Calculated properties

BaSrCd4Sb4 (space group No. 10) by DFT (r2SCAN) → formation energy from the elements -0.67 eV/atom
Ga2AlAs3 (space group No. 8) by DFT (PBE) → volume per atom 23.7 Å³/atom
Sn2PtS4Se2, atomically thin sheet, -1.6% biaxial strain in its plane by HSE06@PBE → calculated band gap 2.05 eV
Ba2RuTaO6 (space group No. 123), +2% biaxial strain in the (001) plane by DFT (PBE) → N(E) within ~0.2 eV of EF 0.287 states/eV per atom, spin polarisation near the Fermi level -46.69 %, maximum atom-resolved spin moment 0.914 μ_B, E_strain 11.03 meV atom⁻¹, half-trace of the in-plane stress tensor (compression negative) 6.554 GPa
WZrGe2Si2 (space group No. 38) by PET-OMAD-S (machine-learned potential) (remark: without LO-TO splitting) → highest phonon wavenumber at q = 0 (without LO–TO splitting) 315 1/cm
PtCo (space group R-3m), on the lattice of RuCo by DFT (PBE) → net magnetization 0.00 μB/atom; vs measured: unstrained PtCo (P4/mmm): saturation moment per atom 1.2 μB (magnetization)
Cu6InAuS4 (space group No. 148), -1.5% biaxial strain in the (10-10) plane by DFT (PBEsol) (remark: doubtful: the cells may differ in a second way, such as a distortion that only some of them made, so their differences needn't come from the stated change) → volume per atom 15.8 Å³/atom
Ta2TiC3 (space group No. 139) by rSCAN (remark: doubtful: it includes the strain energy of another functional's geometry) → formation energy from the elements -0.90 eV/atom
Fe4ZnB4Si (space group Cmmm), spins ferromagnetic by DFT (PBEsol) → volume per atom 8.7 Å³/atom
HfTiSe2Te2, atomically thin sheet, +2% biaxial strain in its plane by DFT (PBEsol) → calculated band gap 0.00 eV
YFeO3 (yttrium orthoferrite) (space group No. 221) by PET-OMat-S (machine-learned potential) → isotropic aggregate VP 6.092 km/s, aggregate shear-wave velocity VS 3.873 km/s, Debye temperature from elastic constants 560.2 K; vs measured: YFeO3 (Pnma): longitudinal speed of sound 6.9 km/s (single crystal), transverse speed of sound 4.1 km/s (single crystal, 298 K)
VO (vanadium monoxide) (space group No. 119) by r2SCAN+rVV10 → N(E) within ~0.4 eV of EF 0.788 states/eV per atom
Co3GeSi2 (space group No. 65), +2% biaxial strain in the (010) plane by DFT (PBEsol) → volume per atom 11.2 Å³/atom
Hf3Ge2 (space group P63/mmc) by DFT (PBE) (remark: without LO-TO splitting) → highest phonon wavenumber at q = 0 (without LO–TO splitting) 237 1/cm
SnGe4SeTe4 (space group R3m), +2.4% biaxial strain in the (0001) plane, other dimensions held by rVV10 (remark: doubtful) → CBM effective mass 0.26 m_e
tetragonal hafnium oxide by SevenNet-l3i5+D3(BJ) (machine-learned potential) → volume per atom 11.0 Å³/atom; vs measured: HfO2 (P21/c): volume 11.53 Å³/atom (diffraction)
InAu3O2 (space group No. 51) by DFT (PBEsol) (remark: doubtful: the average over energy may be far from the value at the Fermi level itself, and can even change the other way) → N(E) within ~0.4 eV of EF 0.193 states/eV per atom
beta-magnesium arsenide by DFT (PBE) → stiffness matrix element C33 85.28 GPa, stiffness matrix element C44 18.09 GPa, Hill-averaged Poisson ratio 0.355, isotropic aggregate VP 4.561 km/s, aggregate shear-wave velocity VS 2.160 km/s, Debye temperature from elastic constants 258.5 K
4H-Ag (space group P63/mmc), -1.2% biaxial strain in the (0001) plane by GFN1-xTB (tight binding) → E_strain 2.346 meV atom⁻¹, half-trace of the in-plane stress tensor (compression negative) -1.726 GPa
2H-indium arsenide by hybrid DFT (HSE06) → calculated lowest direct bandgap 0.220 eV; vs measured: InAs (wurtzite, P63mc): band gap 0.48 eV (nanostructure, 10 K, polarized photocurrent spectroscopy)
CuCrO2 (cuprous chromite) (space group No. 12), +0.8% uniaxial strain along [001] by DFT (PBEsol) → CBM effective mass 0.90 m_e
LiCuF2 (space group No. 123) by PBEsol+D3(BJ) (remark: doubtful: it relaxed to a cell whose proportions differ from the given one's by over 8%) → formation energy from the elements -1.73 eV/atom
SnGeO2Se2 (space group No. 65) by SevenNet-0 (machine-learned potential) (remark: doubtful: it relaxed to a cell whose proportions differ from the given one's by over 8%) → lowest optical phonon frequency at Γ (imaginary shown as negative) -51.34 1/cm
YNi2B2C (space group I4/mmm), -2% uniaxial strain along [001] by DFT (PBEsol) → volume per atom 10.5 Å³/atom
CuAu-ordered Ga2PAs, -0.5% uniaxial strain along [001] by DFT (PBEsol) (remark: doubtful) → relative permittivity εr (electronic contribution, averaged over directions) 12.19
beta-lead fluoride, +4.5% shear strain between [110] and [001] by MACE-MPA-0 (machine-learned potential) → E_strain 2.502 meV atom⁻¹, stress in shear 0.980 GPa
SrSi2-type barium disilicide by PET-OMat-S (machine-learned potential) → lowest optical phonon frequency at Γ (imaginary shown as negative) 53.27 1/cm
wurtzite indium nitride, at 0.5 GPa by hybrid DFT (HSE06) → calculated lowest direct bandgap 0.582 eV; vs measured: InN (P63mc) at ambient pressure: band gap 0.7 eV (photoluminescence)
HfSnSi2O8 (space group No. 119) by WC → formation energy from the elements -2.76 eV/atom
PdCo3 (space group No. 123) by SCAN → N(E) within ~0.2 eV of EF 0.622 states/eV per atom, Fermi velocity averaged over the Fermi surface 4.666 10⁵ m/s, spin polarisation near the Fermi level -53.39 %, maximum atom-resolved spin moment 1.987 μ_B
Y2AlBN4 (space group No. 6) by DFT (PBE) (remark: doubtful: it includes the strain energy of another functional's geometry) → formation energy from the elements -1.07 eV/atom
Bi4AsO4I (space group No. 12) by MACE-MPA-0 (machine-learned potential) (remark: without LO-TO splitting) → highest phonon wavenumber at q = 0 (without LO–TO splitting) 459 1/cm